Computed values

## intermetallic Sc2RuIn in P4/mmm, at 1.5 GPa
r2SCAN results
volume: 19.1 Å^3/atom
experiment: Sc2RuIn (P4/mmm) at ambient pressure: volume = 19.23 Å³/atom (293 K, diffraction)

## sodium aluminum sulfide (NaAlS2) in R-3m
PBEsol results
volume: 17.7 Å^3/atom

## ordered Ga0.5Al1.5PBi in R3m, +0.75% biaxial strain in the (0001) plane
MACE-MPA-0 (machine-learned potential) results
volume: 26.5 Å^3/atom

## Pb3SSnTe3 in Pmm2
MACE-MPA-0 (machine-learned potential) results
volume: 33.5 Å^3/atom

## BeSiSb2 in I-42d
SCAN+rVV10 results
volume: 24.3 Å^3/atom

## Ca2AgIn in P4/mmm
TPSS results
volume: 26.8 Å^3/atom

## NiGaAl in F-43m
PBEsol results
volume: 14.7 Å^3/atom

## AsTe2Y3 in P-3m1, +0.75% biaxial strain in the (0001) plane
PET-OMat-S (machine-learned potential) results
volume: 27.9 Å^3/atom

## CGeSn2 in P63mc, -1.2% biaxial strain in the (10-10) plane
PET-OMat-S (machine-learned potential) results
volume: 22.5 Å^3/atom

## intermetallic CaAu2Sn2 in P21/m
PBEsol results
volume: 24.1 Å^3/atom

## lithium cadmium tin bromide (Li2CdSnBr6) in R3, -1.5% biaxial strain in the (10-10) plane
rev-vdW-DF2 results
volume: 27.3 Å^3/atom

## Zr2SiP3 in P-4m2
rev-vdW-DF2 results
volume: 16.9 Å^3/atom

## potassium rhodium selenide (KRhSe2) in R3m
HISS+SOC results
volume: 22.7 Å^3/atom

## BaLaCuS4 in I4mm
PBEsol results
volume: 21.5 Å^3/atom

## RbAuSe in Cmcm
r2SCAN results
volume: 32.9 Å^3/atom
experiment: volume = 31.76 Å³/atom (diffraction)

## NaSbSe2 in R-3m, +0.75% biaxial strain in the (11-20) plane
HSE06 results
volume: 26.1 Å^3/atom